Computed values

Within r2SCAN, W₃Zr₂Si₄ (C2/m) is found to have a mean distance from Zr to its 10 nearest neighbours of 2.828 Å.

Within LDA, Y₃In₂Al₂GaN₈ (Cm) is found to have a calculated band gap of 1.24 eV.

The (100) surface of In2GaP3 (Imm2) (4.0 Å film) was studied in HSE06@PBE, where its ionization potential equals 5.85 eV.

Within PBEsol, the (10-10) surface of Cd3Se2Te (P63mc) (3.8 Å film) is found to have an electron affinity of 3.84 eV.

Within PBEsol, the Li(Pd) defect (4-fold site) in LaPd₂Sb₂ (P4/nmm) (12.5% Li) (remark: doubtful: the average over energy may be far from the value at the Fermi level itself, and can even change the other way) is found to have a density of states within about 0.4 eV of the Fermi level of 0.391 states/eV per atom.

Within PBEsol, the PdNiGaAs (100) surface (Pmn2₁) (5.2 Å film) is found to have a density of states within about 0.2 eV of the Fermi level of 0.595 states/eV per atom.

Within PBE+D3(BJ), Sb₂BiBrI₂ (P2₁) is found to have a lattice constant a of 4.329 Å, a lattice constant b of 10.15 Å and a lattice constant c of 9.246 Å.

Within r2SCAN, a neutral In vacancy (site 2 of 2) in InAl2N3 (Cm) (36-atom cell) is found to have a net spin moment of the cell of 3 μB and a largest spin moment on one atom of 0.486 μB.

The (100) surface of TaZrCu (I4mm) (7.2 Å film) was studied in PBE (remark: doubtful: it includes the strain energy of another functional's geometry), where its surface energy equals 2.19 J/m².

Fe2CoNi2 (I4/mmm) was studied in PBE, where its density of states within about 0.2 eV of the Fermi level equals 0.980 states/eV per atom, its spin polarisation near the Fermi level equals -57.25 % and its largest spin moment on one atom equals 2.580 μB.

The Bi(Se) defect in In₂SeS (P6̄m2) (1 in 8) was studied in PET-OMat-S+D3(BJ) (machine-learned potential), where its substitution energy equals 2.08 eV.

A 2D sheet of HfSSe (P3m1) (4 layers) was studied in LDA (remark: doubtful), where its ionization potential equals 5.91 eV.

the W₃Mo₂ (001) surface (C2/m) (10.0 Å film) was studied in PW91, where its work function equals 3.88 eV.

the Mg₄PdZn (100) surface (C2/m) (5.1 Å film) was studied in PBE, where its surface energy equals 0.71 J/m².

The V(Ge)⁰ defect (next to 6 Br) in Ge₃Br₂I₄ (P3̄m1) (36-atom cell) was studied in LDA, where its net spin moment of the cell equals 0.000 μB and its largest spin moment on one atom equals 0.000 μB.

Within r2SCAN+SOC, Zr2CN (R-3m) is found to have a density of states within about 0.4 eV of the Fermi level of 0.258 states/eV per atom.

Within LDA, VTaSe₄ (P6̄m2) is found to have a density of states within about 0.4 eV of the Fermi level of 0.665 states/eV per atom, a spin polarisation near the Fermi level of -8.41 % and a largest spin moment on one atom of 0.633 μB.

Y3BiO4Se2 (Amm2) was studied in PBEsol (remark: doubtful), where its mean electron effective mass equals 0.93 electron masses.

Within PW91, the C(B) defect in AlB2-type YB₂ (P6/mmm) (6.25% C) is found to have a density of states within about 0.4 eV of the Fermi level of 0.310 states/eV per atom.

Within PBE, the Hf₄N₃ (100) surface (I4/mmm) (4.5 Å film) is found to have a calculated band gap of 0.00 eV.

WGeSi (I4mm) was studied in revPBE, where its density of states within about 0.4 eV of the Fermi level equals 0.191 states/eV per atom.

Within rev-vdW-DF2, GeBiSbSe₄ (R3m) is found to have a formation energy of -0.28 eV per atom.

Within r2SCAN, In2Ga3Sb5 (Imm2) is found to have a lattice constant a of 4.458 Å, a lattice constant b of 22.33 Å and a lattice constant c of 6.290 Å.

Mg2ZnHgSeTe3 (Aem2) was studied in PBE, where its formation energy equals -0.64 eV per atom.

Within PBE, the F(O) defect (next to 2 Co and 4 Li) in LiCoO₂ (P4/mmm) (25% F) (remark: doubtful) is found to have a density of states within about 0.4 eV of the Fermi level of 0.699 states/eV per atom, a spin polarisation near the Fermi level of -58.06 %, a net spin moment of the cell of 6.315 μB and a largest spin moment on one atom of 2.441 μB.

Within RPBE, the Ni₂GeSi (100) surface (P2₁) (9.1 Å film) is found to have a work function of 4.35 eV.

Within PBEsol, Cd₈Se₃STe₄ (P3m1) is found to have a density of 5.663 g/cm³, a mean distance to the nearest neighbour of 2.650 Å, a lattice constant a of 8.856 Å, a lattice constant c of 7.247 Å, a mean distance from S to its 4 nearest neighbours of 2.577 Å and a mean distance from Se to its 4 nearest neighbours of 2.674 Å.

Within LDA, the InGaNAs (112̄0) surface (R3m) (7.4 Å film) is found to have an ionization potential of 5.24 eV.

Within PBEsol, FeB-type YNi (Pnma) is found to have a volume of 19.3 Å³ per atom. When it is measured, the volume is 20.34 Å³/atom (diffraction).

The Mn(Cd) defect in CdS (I4̄m2) (under +2% of biaxial strain in the (001) plane, 25% Mn) was studied in WC, where its net spin moment of the cell equals 5 μB and its largest spin moment on one atom equals 4.264 μB.

The (001) surface plane of high-temperature clinoenstatite (MgSiO₃) (C2/c) (4.9 Å film) was studied in PBEsol, where its calculated smallest direct gap equals 3.417 eV. Measurements on bulk MgSiO3 (enstatite, Pbca) find a band gap of 8.8 eV (300 K, normal-incidence specular reflectance).

PbHg2Zn3Se6 (Cm) was studied in PBE, where its formation energy equals -0.46 eV per atom.